DFT results

Measurements on BeSe (F-43m) find a cohesive energy of 725 kJ/mol (heats of formation). beryllium selenide (BeSe) [P4_2/mnm, no. 136] was studied in AFQMC, where its energy of cohesion equals 4.022 eV/atom. Within B3LYP, ordered Al0.25Ga0.75O [P1, no. 1] (remark: doubtful: it includes the strain energy of another functional's geometry) is found to have a ΔH_mix relative to GaO (Imm2) and AlO (Imm2) of -30.33 meV/atom. Within r2SCAN, Rb2NaIrCl6 [I4/m] is found to have a lowest zone-centre optic mode frequency (negative when imaginary) of 23.22 cm^-1, a one-third of the trace of the high-frequency dielectric tensor of 2.995 and a long-wavelength refractive index n∞ averaged over polarisation directions of 1.730. Ta2TiN3 (tantalum titanium nitride) [P-62c, no. 190] was studied in PET-OMat-S (machine-learned potential), where its formation energy per atom equals -1.31 eV/atom. Ni4ZnAs3 (nickel zinc arsenide) [P-6m2, no. 187] was studied in PBEsol, where its K0 equals 151 GPa. Ge3S2Se2Te2 [P3m1, no. 156] was studied in r2SCAN, where its theoretical band gap Eg equals 0.00 eV. copper(I) dicyanamide (CuC2N3) [Cmcm, no. 63] (+2% (001) biaxial strain) was studied in r²SCAN+D3(BJ), where its ΔE vs. the undeformed cell equals 0.948 meV/atom and its mean biaxial stress (tension positive) equals 0.556 GPa. Within vdW-DF-cx, ScAs3Te6 [R3m, no. 160] is found to have a theoretical minimum direct energy gap of 0.495 eV. Within LDA, NaYSSe [R3m] is found to have a hole effective mass (harmonic mean over directions) of 0.484 m₀. lithium metathiogermanate (Li2GeS3) [Cc, no. 9] was studied in r2SCAN, where its static dielectric constant ε0 equals 7.1. Within optB88-vdW, PNO2Br6 [C2/m, no. 12] (remark: without LO-TO splitting) is found to have an ω_max(Γ) of 2114 cm^-1. intermetallic WMoGa [I4mm, no. 107] was studied in HSE06, where its theoretical band gap Eg equals 0.00 eV. Within PET-OMAD-S (machine-learned potential), In2N (indium nitride) [P6_3mc, no. 186] (at the lattice parameters of Sc2N) (remark: without LO-TO splitting) is found to have an ω_max(Γ) of 333 cm^-1. Experiment gives ScCuS2 (P3m1) a volume of 18.40 Å³/atom (diffraction). Within PET-OMat-S (machine-learned potential), ScCuS2 (scandium copper sulfide) [R-3m, no. 166] is found to have a mean atomic volume of 22.0 A^3/atom. Within r2SCAN, ordered LaTe0.5S0.5 [R-3m, no. 166] is found to have a crystal density of 6.111 g/cm³, a mean nearest-neighbor separation of 3.021 angstrom, a lattice constant a of 4.336 angstrom, a unit-cell edge length c of 21.91 angstrom and a mean distance between the lanthanum site and the 3 closest atoms of 2.935 angstrom. VHfTaC3 (vanadium hafnium tantalum carbide) [Imm2, no. 44] was studied in PBEsol+DMFT, where its largest long-lived d-shell local moment in the paramagnetic state equals 0.253 Bohr magnetons, its largest instantaneous d-shell magnetic moment equals 1.776 Bohr magnetons and its m*/m_band equals 1.199.